Computed values

We ran LDA on In3Sb [Pmm2, #25] (-1.2% biaxial strain in the (100) plane) and found that its a is 3.135 angstrom, its lattice constant b is 5.293 angstrom, its unit-cell parameter c is 6.006 angstrom, its crystal density is 7.767 g/cm^3, its mean nearest-neighbour (NN) spacing is 3.135 angstrom and its shortest In nearest-neighbour distance is 3.135 angstrom. We ran PBE+D3(BJ) on ordered WS1.5Se0.5 [Cm, #8] (at 3 GPa) and found that its a is 12.03 angstrom, its lattice constant b is 3.165 angstrom, its unit-cell parameter c is 5.477 angstrom, its crystal density is 8.743 g/cm^3, its mean nearest-neighbour (NN) spacing is 2.418 angstrom and its shortest W nearest-neighbour distance is 2.395 angstrom. We ran PBE+U on Sr2HfCrO6 [C2/m, #12] and found that its a is 9.747 angstrom, its lattice constant b is 5.653 angstrom, its unit-cell parameter c is 5.688 angstrom and its β (conventional cell) is 125.6 deg. When Cd5Ga3 [Pmmm, #47] is calculated with PBEsol, the a is 2.981 angstrom, the lattice constant b is 4.158 angstrom, the unit-cell parameter c is 12.98 angstrom, the crystal density is 7.958 g/cm^3, the mean nearest-neighbour (NN) spacing is 2.981 angstrom and the shortest Ga nearest-neighbour distance is 2.981 angstrom. When LaNdBi2 [R-3m] (+1.5% biaxial strain in the (0001) plane) is calculated with PBE, the a is 4.733 angstrom, the unit-cell parameter c is 22.70 angstrom, the crystal density is 7.929 g/cm^3, the mean nearest-neighbour (NN) spacing is 3.317 angstrom, the shortest La nearest-neighbour distance is 3.337 angstrom and the longest La–neighbour distance in the first coordination sphere is 3.337 angstrom. We ran PBEsol on La3ScO6 [R3] (-0.8% biaxial strain in the (0001) plane) and found that its a is 5.899 angstrom, its unit-cell parameter c is 16.92 angstrom, its crystal density is 5.448 g/cm^3, its mean nearest-neighbour (NN) spacing is 2.210 angstrom, its shortest La nearest-neighbour distance is 2.312 angstrom and its longest La–neighbour distance in the first coordination sphere is 2.558 angstrom. We ran PBEsol on HfTa4C5 [C2/m] (-1.6% uniaxial strain along [010]) and found that its a is 10.54 angstrom, its lattice constant b is 3.110 angstrom, its unit-cell parameter c is 7.782 angstrom, its crystal density is 14.42 g/cm^3, its mean nearest-neighbour (NN) spacing is 2.217 angstrom and its shortest Hf nearest-neighbour distance is 2.255 angstrom. We ran PBEsol on InGa2Al2N5 [Cm, #8] and found that its a is 16.76 angstrom, its lattice constant b is 3.204 angstrom, its unit-cell parameter c is 4.530 angstrom, its crystal density is 5.364 g/cm^3, its mean nearest-neighbour (NN) spacing is 1.926 angstrom and its β (conventional cell) is 105.7 deg. We ran PBE on In7P4As3 [R3m, #160] and found that its a is 4.283 angstrom, its unit-cell parameter c is 73.45 angstrom, its crystal density is 4.920 g/cm^3 and its mean nearest-neighbour (NN) spacing is 2.602 angstrom. When MnFe2Al [I4/mmm, #139] is calculated with PBEsol, the a is 3.959 angstrom, the unit-cell parameter c is 5.590 angstrom, the crystal density is 7.338 g/cm^3 and the mean nearest-neighbour (NN) spacing is 2.423 angstrom. When TaSi2CGe2 [P3m1, #156] (-1.5% biaxial strain in the (0001) plane) is calculated with PBE, the a is 3.485 angstrom, the unit-cell parameter c is 20.09 angstrom, the crystal density is 6.202 g/cm^3, the mean nearest-neighbour (NN) spacing is 2.168 angstrom, the shortest C nearest-neighbour distance is 1.928 angstrom and the longest C–neighbour distance in the first coordination sphere is 2.082 angstrom. We ran PBEsol on GaAl2As2Sb [P3m1, #156] and found that its a is 4.129 angstrom, its unit-cell parameter c is 10.12 angstrom, its crystal density is 4.392 g/cm^3 and its mean nearest-neighbour (NN) spacing is 2.492 angstrom. We ran PBE+D3(BJ) on 1T-SnS2 (+1.6% biaxial strain in the (0001) plane) and found that its a is 3.728 angstrom, its unit-cell parameter c is 5.716 angstrom, its crystal density is 4.413 g/cm^3, its mean nearest-neighbour (NN) spacing is 2.599 angstrom, its shortest Sn nearest-neighbour distance is 2.599 angstrom and its longest Sn–neighbour distance in the first coordination sphere is 2.599 angstrom. Experiment gives unstrained SnS2 (berndtite, P-3m1) a density of 4.5 g/cm³ (synthetic). Experiment gives unstrained SnS2 (trigonal layered, P-3m1) a = 3.646, c = 5.893 Å (single crystal, single-crystal XRD). We ran PBEsol on Mo2CuNiAl8 [P4/mmm] and found that its a is 6.104 angstrom, its unit-cell parameter c is 5.519 angstrom, its crystal density is 4.280 g/cm^3, its mean nearest-neighbour (NN) spacing is 2.540 angstrom, its shortest Al nearest-neighbour distance is 2.529 angstrom and its longest Al–neighbour distance in the first coordination sphere is 3.089 angstrom. We ran PBE on Pb2CGe [P63mc, #186] (+2.4% uniaxial strain along [1-100]) and found that its a is 4.174 angstrom, its unit-cell parameter c is 14.11 angstrom, its crystal density is 7.920 g/cm^3, its mean nearest-neighbour (NN) spacing is 2.462 angstrom, its shortest C nearest-neighbour distance is 2.342 angstrom and its longest C–neighbour distance in the first coordination sphere is 2.496 angstrom. We ran PBEsol on TaNbNi2Al4 [Cm, #8] (at 5 GPa) and found that its a is 8.818 angstrom, its lattice constant b is 3.732 angstrom, its unit-cell parameter c is 7.500 angstrom, its crystal density is 7.413 g/cm^3, its mean nearest-neighbour (NN) spacing is 2.624 angstrom and its shortest Ta nearest-neighbour distance is 2.647 angstrom. We ran PBEsol on SnGe2Te3 [P-3m1] (+2% biaxial strain in the (0001) plane) and found that its a is 4.337 angstrom, its unit-cell parameter c is 10.27 angstrom, its crystal density is 6.420 g/cm^3, its mean nearest-neighbour (NN) spacing is 3.010 angstrom, its shortest Sn nearest-neighbour distance is 3.130 angstrom and its longest Sn–neighbour distance in the first coordination sphere is 3.130 angstrom. When SrPd2As2 [I4/mmm] is calculated with PBE, the a is 4.441 angstrom, the unit-cell parameter c is 10.36 angstrom, the crystal density is 7.319 g/cm^3 and the mean nearest-neighbour (NN) spacing is 2.735 angstrom. As measured, it has a = 4.376, c = 10.167 Å (ThCr2Si2-type, collapsed tetragonal, powder XRD). We ran PBE+U on Gd6Tl23B [Fm-3m, #225] and found that its a is 15.42 angstrom. When Mg2SO [P4/mmm] is calculated with PBEsol, the a is 3.401 angstrom, the unit-cell parameter c is 4.756 angstrom, the crystal density is 2.917 g/cm^3, the mean nearest-neighbour (NN) spacing is 2.378 angstrom, the shortest S nearest-neighbour distance is 2.378 angstrom and the longest S–neighbour distance in the first coordination sphere is 2.405 angstrom. When Sr2HfTiO6 [Amm2, #38] is calculated with PBE, the a is 8.001 angstrom, the lattice constant b is 5.765 angstrom, the unit-cell parameter c is 5.819 angstrom, the crystal density is 6.156 g/cm^3, the mean nearest-neighbour (NN) spacing is 2.087 angstrom and the shortest O nearest-neighbour distance is 1.859 angstrom. We ran PBEsol on Li2SrNb2O7 [I4/mmm, #139] (-3% biaxial strain in the (001) plane) and found that its a is 3.829 angstrom, its unit-cell parameter c is 18.79 angstrom, its crystal density is 4.815 g/cm^3, its mean nearest-neighbour (NN) spacing is 2.014 angstrom, its shortest Sr nearest-neighbour distance is 2.703 angstrom and its longest Sr–neighbour distance in the first coordination sphere is 2.707 angstrom. As measured, unstrained Li2SrNb2O7 (I4/mmm) has a = 3.958, c = 18.011 Å (diffraction). We ran PBE on Cu3Au-type ZrIr3 and found that its a is 3.976 angstrom, its crystal density is 17.65 g/cm^3 and its mean nearest-neighbour (NN) spacing is 2.811 angstrom. Measurements on it find a = 3.943 Å (Cu3Au type). We ran PBE on MnFeCo [I4mm, #107] (remark: doubtful) and found that its a is 2.464 angstrom, its unit-cell parameter c is 10.67 angstrom, its crystal density is 8.697 g/cm^3 and its mean nearest-neighbour (NN) spacing is 2.461 angstrom.